Calculated properties

According to r2SCAN, NbTiAs (P4/nmm, tetragonal) has a mean atomic volume of 16.2 Å^3/atom.
At the PBE level, zircon-type CrYO4 shows a magnetic moment per atom of 0.17 Bohr magnetons per atom.
At the r2SCAN level, CrBaHO2 (P4/mmm, tetragonal) shows a bulk modulus B of 134 GPa.
At the DD-r2SCANH with spin-orbit coupling level, K2Po (Fm-3m) shows a difference between the lowest direct and fundamental band gaps (E_dir − Eg) in DD-r2SCANH of 0.04 eV.
At the r2SCAN level, ThBaI6 (C2, monoclinic) shows a magnetic moment per atom of 0.00 Bohr magnetons per atom.
At the r2SCAN level, Cd2EuSb2 (P-3m1, trigonal) shows a magnetic moment per atom of 1.40 Bohr magnetons per atom. When it is measured, the saturation moment per atom is 1.4 μB (trigonal, single crystal, in a saturating field, 2 K, isothermal magnetisation).
At the r2SCAN level, Fe4TlTe5 (C2/m, monoclinic) shows a calculated density of 5.56 g cm⁻³, an E_compound − E_competing phases of 22 meV/atom and an atomization energy per atom of 3.35 eV per atom.
At the PBE level, AgICl8 (C2/c, monoclinic) shows a calculated density of 2.28 g cm⁻³, an E_compound − E_competing phases of 1 meV/atom and an atomization energy per atom of 1.74 eV per atom.